DFT results

SiSSe [P3m1], 2D form, 4-layer slab | HSE03 (remark: doubtful) | electron affinity: 4.77 eV
Ti4PdPt3Sn2Si2 [Cmm2] | rVV10 | hole mass (harmonic mean over directions): 0.804 m_e
In4AlP3Sb2 [Cm], Te-on-Sb substitution (next to 3 Al and 1 In), substituted fraction x = 1/6 | DFT-PBE | computed gap between filled and empty levels: 0.000 eV
LiFeAs [P4/nmm], neutral As vacancy, 24-atom cell | DFT-PBEsol (remark: doubtful) | mean outward shift of the defect site's first shell of neighbours: -0.182 Å | largest shift of a host atom: 0.183 Å
HgGeSb2Te5 [P3m1], neutral interstitial O, 36-site supercell, all Δμ = 0 relative to the elemental phases | r2SCAN+rVV10 (remark: doubtful: it includes the strain energy of another functional's geometry) | formation energy: -0.96 eV
HfZr2S3 [R32] | DFT-PBE | formation energy: -1.60 eV/atom
chalcopyrite CdSiAs2(110) slab, 4.2 Å thick | DFT-PBE | ionization potential: 5.36 eV
1T-SnSe2, 2D form, 3-layer slab | DFT-r2SCAN | ionization potential: 6.22 eV
Ti4N4SO [Cm] | DFT-PBE | static dielectric constant: 13.4
CdSb2(100) slab [Pna2_1], 22.7 Å thick | DFT-r2SCAN | mean distance to the nearest neighbour: 2.808 Å | distance between the film's outermost nuclei: 20.46 Å | shortest distance between two atoms: 2.797 Å
ZrVNi4(100) slab [C2/m], 11.7 Å thick | DFT (LDA) (remark: doubtful: it includes the strain energy of another functional's geometry) | surface energy: 2.67 J/m2
ordered MoGe0.5Si1.5 [Amm2] | SevenNet-0 (machine-learned potential) | formation energy: -0.46 eV/atom
SnGeSi2C4 [Pm], neutral C vacancy (next to 1 Ge, 1 Si and 2 Sn), supercell of 32 atoms | GFN1-xTB (tight binding) | computed widest gap near the Fermi level: 0.519 eV | computed gap between filled and empty levels: 0.338 eV
epsilon-Ti2N(100) slab [P4_2/mnm], 9.9 Å thick | WC | computed band gap: 0.00 eV
2H-MoTe2, 2D form, 3-layer slab | rev-vdW-DF2 | computed band gap: 0.80 eV [measured: MoTe2 (P63/mmc): optical gap 1.1 eV (nanostructure, 1 layer, absorption spectrum)]
TiSe [Pnma], (001) surface, 12.3 Å film | SevenNet-0 (machine-learned potential) | surface energy: 0.67 J/m2
PtGe4(101) slab [P4/nbm], 7.6 Å thick | AM05 | density of states within about 0.2 eV of the Fermi level: 0.299 states/eV per atom
ordered Nb0.8Ta0.2N [Amm2] | DFT-PBE | computed band gap: 0.00 eV
α-LiSiNO(100) slab, 7.8 Å thick | DFT-PBEsol | ionization potential: 6.06 eV
ZnZrO3 [C2/m] | rigid-ion Morse (force field) | volume: 13.3 Å³/atom
ZrTaMo(010) slab [Cmmm], 20.8 Å thick | EAM (force field) | surface energy: 1.78 J/m2
GaAl3PAs3 [Amm2] | GW (G₀W₀@PBE) | computed band gap: 1.83 eV
AuSn2(001) slab [I4/mmm], 19.4 Å thick | WC | computed band gap: 0.00 eV [measured: bulk AuSn2 (Pbca): band gap 0 eV (a metal, no gap)]
V4GaS8 [F-43m], (001) surface, 9.6 Å film | DFT-PBEsol | magnetic moment: 0.23 μB/atom